At the r2SCAN+D3(BJ) level, PtS2 [P63mc] (+0.8% biaxial strain in the (0001) plane) shows a unit-cell edge length a of 3.565 angstrom, a lattice parameter c of 10.50 angstrom, a theoretical density of 7.449 g/cm^3, an average nearest-neighbor distance of 2.391 angstrom, a shortest S nearest-neighbour distance of 2.390 angstrom and a first-shell S bond distance (max.) of 2.393 angstrom. Measurements on unstrained PtS2 (P-3m1) find a density of 7.83 g/cm³. At the r2SCAN meta-GGA level, Co2Si (dicobalt silicide) [P-62m, no. 189] shows a unit-cell edge length a of 5.773 angstrom, a lattice parameter c of 3.448 angstrom, a theoretical density of 7.306 g/cm^3 and an average nearest-neighbor distance of 2.259 angstrom. When Co2Si (Pnma) is measured, the density is 7.28 g/cm³ (273 K). At the r2SCAN meta-GGA level, Cu2SiS3 [Cmc21] (-1% uniaxial strain along [100]) shows a unit-cell edge length a of 10.80 angstrom, a b lattice parameter of 6.378 angstrom, a lattice parameter c of 6.052 angstrom, a theoretical density of 4.005 g/cm^3, an average nearest-neighbor distance of 2.169 angstrom and a shortest Si nearest-neighbour distance of 2.095 angstrom. Experiment gives Cu2SiS3 (high-temperature form, Cmc21) a = 3.684, c = 6.004 Å (298 K, on the paper's own axes). Experiment gives unstrained Cu2SiS3 (high-temperature form, Cmc21) a density of 3.81 g/cm³. At the r2SCAN meta-GGA level, cubic caesium silver bismuth chloride shows a unit-cell edge length a of 10.80 angstrom, a theoretical density of 4.189 g/cm^3 and an average nearest-neighbor distance of 2.921 angstrom. In the lab, it shows a = 10.775 Å (powder X-ray diffraction at room temperature). According to HSE06 hybrid DFT, BaTi2O5 (BT2) [C2, no. 5] has a unit-cell edge length a of 16.85 angstrom, a b lattice parameter of 3.913 angstrom, a lattice parameter c of 9.492 angstrom, a theoretical density of 5.113 g/cm^3, an average nearest-neighbor distance of 1.939 angstrom and a conventional unit cell angle β of 102.9 deg. In the lab, it shows a = 16.909, b = 3.937, c = 9.419 Å (single crystal, on the paper's own axes) and a density of 5.2 g/cm³ (monoclinic, single crystal). According to r2SCAN meta-GGA, ScNb2Si2 [P4/mbm, no. 127] has a unit-cell edge length a of 6.896 angstrom, a lattice parameter c of 3.456 angstrom, a theoretical density of 5.798 g/cm^3 and an average nearest-neighbor distance of 2.579 angstrom. At the HSE06 hybrid DFT level, Te (tellurium) [R-3, no. 148] shows a unit-cell edge length a of 12.29 angstrom, a lattice parameter c of 5.291 angstrom, a theoretical density of 5.506 g/cm^3, an average nearest-neighbor distance of 2.780 angstrom, a shortest Te nearest-neighbour distance of 2.780 angstrom and a first-shell Te bond distance (max.) of 3.694 angstrom. When Te (rhombic) is measured, the density is 6.24 g/cm³ (293 K). At the r2SCAN meta-GGA level, RuPt [I41/amd, no. 141] shows a unit-cell edge length a of 3.846 angstrom, a lattice parameter c of 7.755 angstrom, a theoretical density of 17.15 g/cm^3 and an average nearest-neighbor distance of 2.719 angstrom. According to HSE06 hybrid DFT, In4AlGaP2As4 [Cm, no. 8] (-1.5% isotropic strain within the (001) plane) has a unit-cell edge length a of 21.37 angstrom, a b lattice parameter of 4.107 angstrom, a lattice parameter c of 7.261 angstrom, a theoretical density of 5.057 g/cm^3, an average nearest-neighbor distance of 2.491 angstrom and a shortest As nearest-neighbour distance of 2.427 angstrom. According to r2SCAN meta-GGA, YCuOSe [P4/nmm, no. 129] (external pressure of 10 GPa) has a unit-cell edge length a of 3.789 angstrom, a lattice parameter c of 8.320 angstrom, a theoretical density of 6.881 g/cm^3, an average nearest-neighbor distance of 2.321 angstrom, a shortest O nearest-neighbour distance of 2.201 angstrom and a first-shell O bond distance (max.) of 2.201 angstrom. Measurements on YCuOSe (tetragonal layered LaCuOS-type, P4/nmm) at ambient pressure find a = 3.879, c = 8.731 Å (powder XRD). At the r2SCAN+D3(BJ) level, ZrTaSnS6 [P3m1, no. 156] (external pressure of 2 GPa) shows a unit-cell edge length a of 3.538 angstrom, a lattice parameter c of 17.07 angstrom, a theoretical density of 5.234 g/cm^3, an average nearest-neighbor distance of 2.519 angstrom, a shortest Ta nearest-neighbour distance of 2.495 angstrom and a first-shell Ta bond distance (max.) of 2.495 angstrom. At the r2SCAN meta-GGA level, HfTi2InB [P4/mmm, no. 123] shows a unit-cell edge length a of 4.353 angstrom, a lattice parameter c of 4.536 angstrom, a theoretical density of 7.724 g/cm^3 and an average nearest-neighbor distance of 2.375 angstrom.